crystal, symmetry, case, method, remark, result, experimental value
rutile tin(IV) oxide, "P4_2/mnm, no. 136", "Pd_Sn, 12.5% Pd doping", DD-RSH-CAM, -, calculated largest energy gap near the Fermi level 4.536 eV; calculated occupied-unoccupied gap 4.536 eV, "undoped SnO2 (P42/mnm): band gap = 3.6 eV (300 K, optical)"
CuPd2Fe, "P4/mmm, no. 123", -, PBEsol, -, wavenumber of the lowest-lying optical phonon at the Brillouin zone centre (negative if imaginary) 110.6 1/cm, -
NiTiSrAs2 (100) surface, "I-4m2, no. 119", film 5.9 angstroms in thickness, SevenNet-0 (machine-learned potential), -, E_surf 0.81 J/m², -
ZrCuGeAs, P4/nmm, "(100) surface, 7.4 Å film", r2SCAN+SOC, doubtful: it includes the strain energy of another functional's geometry, E_surf 1.55 J/m², -